Calculated properties

Compound & Space group & Case & Functional & Remark & Result & experiment \\
\hline
wurtzite CdSe & P63mc & - & DFT-PBEsol & - & bulk elastic modulus 52 GPa & bulk modulus = 53 GPa \\
ordered Ga$_{0.75}$Al$_{0.25}$N & Cm, no. 8 & (010) biaxial strain, ε = -1% & DFT-PBE & - & largest Al–ligand distance in the first coordination shell 1.914 angstrom; strain along the (010) plane normal 0.632 % & - \\
TiC & P3m1, no. 156 & - & DFT-PBE & - & density ρ 4.375 g/cm³; nearest-neighbor distance averaged over all atoms 2.051 angstrom; unit-cell parameter a 3.187 angstrom; c 12.92 angstrom; average of the 4 shortest interatomic distances from the Ti site 2.104 angstrom & TiC (fcc, Fm-3m): density = 4.93 g/cm³ \\
Cd$_{5}$Zn$_{5}$S$_{2}$Se$_{8}$ & Cm, no. 8 & - & DFT-PBE & - & unit-cell parameter a 34.29 angstrom; length of lattice vector b 4.167 angstrom; c 7.248 angstrom; density ρ 5.094 g/cm³; nearest-neighbor distance averaged over all atoms 2.508 angstrom; lattice angle β of the conventional cell 93.87 degrees & - \\
KNbWO$_{6}$ & Imma, no. 74 & - & DFT-PBEsol & - & density ρ 4.926 g/cm³; nearest-neighbor distance averaged over all atoms 2.023 angstrom; unit-cell parameter a 7.289 angstrom; length of lattice vector b 7.331 angstrom; c 10.39 angstrom; average of the 18 shortest interatomic distances from the K site 3.574 angstrom & - \\
WTiO$_{4}$ & I-4m2, no. 119 & (001) biaxial strain, ε = +2% & PET-MAD-S 1.6 (machine-learned potential) & - & lowest zone-center optical phonon frequency (negative if imaginary) 103.4 cm-1 & - \\
antiperovskite Ca3NBi & Pm-3m & - & MACE-MPA-0 (machine-learned potential) & - & Voigt–Reuss–Hill shear modulus 39.40 GPa; aggregate Young's modulus Y (VRH) 94.18 GPa; elastic stiffness constant C$_{11}$ 96.74 GPa; elastic stiffness constant C$_{12}$ 28.86 GPa; elastic stiffness constant C$_{44}$ 43.54 GPa; ν$_{VRH}$ 0.195 & - \\
Li2IrCd & F-43m & - & DFT-PBEsol & doubtful & density ρ 8.762 g/cm³ & - \\
PbBi2TiO6 & R3 & - & PW91 & doubtful: it includes the strain energy of another functional's geometry & formation energy per atom -1.69 eV/atom & - \\
ZnSiO$_{3}$ & C2/m, no. 12 & (010) biaxial strain, ε = -2.4% & rigid-ion Morse (force field) & doubtful: it relaxed to a cell whose proportions differ from the given one's by over 8% & cell volume per atom 10.5 Å3/atom & unstrained ZnSiO3 (C2/c): volume = 11.05 Å³/atom (diffraction) \\
TiSi$_{2}$O$_{6}$ & C222, no. 21 & external pressure of 12 GPa & DFT-PBEsol & - & calculated bandgap 4.39 eV & - \\
CaMoS$_{2}$Cl & I-4m2, no. 119 & -1.5% axial strain in the [100] direction & DFT (LDA) & - & mean density of states in a window of roughly ±0.2 eV centred on E$_{F}$ 0.552 states/eV per atom; tension-positive uniaxial stress -1.039 GPa & - \\
orthorhombic GeSe & - & (100) biaxial strain, ε = +2% & DFT (LDA) & - & cell volume per atom 22.3 Å3/atom & unstrained GeSe (Pnma): volume = 22.91 Å³/atom (diffraction) \\
VMoGeSi$_{3}$ & Amm2, no. 38 & external pressure of 3 GPa & optB88-vdW & - & mean density of states in a window of roughly ±0.2 eV centred on E$_{F}$ 0.364 states/eV per atom & - \\
InGaSe2Te & R3m & - & r²SCAN+D3(BJ) & - & formation energy per atom -0.47 eV/atom & - \\
TaVCN & Pmm2 & - & DFT-PBEsol & doubtful: it includes the strain energy of another functional's geometry & formation energy per atom -0.87 eV/atom & - \\
ScAlO$_{3}$ & R3c, no. 161 & - & SevenNet-l3i5 (machine-learned potential) & - & Voigt–Reuss–Hill shear modulus 95.96 GPa; aggregate Young's modulus Y (VRH) 245.4 GPa; elastic stiffness constant C$_{11}$ 356.6 GPa; elastic stiffness constant C$_{12}$ 164.0 GPa; elastic stiffness constant C$_{13}$ 102.9 GPa; elastic stiffness constant C$_{33}$ 254.6 GPa & ScAlO3 (perovskite, Pnma): shear modulus = 140 GPa (isotropic aggregate value) \\
Ti$_{5}$C$_{2}$N$_{3}$ & I4/mmm, no. 139 & - & PET-OMat-S (machine-learned potential) & - & bulk elastic modulus 251 GPa & - \\
YAgSTe & Pmm2, no. 25 & (001) biaxial strain, ε = +2% & DFT-PBEsol & - & E(ε) − E(0) 5.310 meV/atom; avg. in-plane stress (+ = tension) 1.843 GPa & - \\
HfTi2NiSi4 & Pm & -3% biaxial strain in the (010) plane, other dimensions held & DFT-PBEsol & - & nearest-neighbor distance averaged over all atoms 2.403 angstrom; shortest bond length from Ti to its first coordination sphere 2.468 angstrom; largest Ti–ligand distance in the first coordination shell 2.921 angstrom & - \\
ordered Cu$_{3}$P$_{0.5}$As$_{0.5}$ & P4/mmm, no. 123 & - & DFT (LDA) & - & calculated bandgap 0.00 eV & - \\
NaLa$_{2}$FeO$_{6}$ & R-3, no. 148 & - & DFT (LDA) & - & maximum local spin moment 2.255 μ_B & - \\
Rb$_{2}$AgSb & Cmcm, no. 63 & (100) biaxial strain, ε = +0.8% & DFT-PBEsol & - & calculated smallest valence-to-conduction band gap at the same k-point 1.229 eV & - \\
CdZn$_{5}$S$_{3}$Se$_{3}$ & Cm, no. 8 & (100) biaxial strain, ε = +1.5% & PW91 & - & harmonic mean of the directional hole effective masses 0.372 mₑ & - \\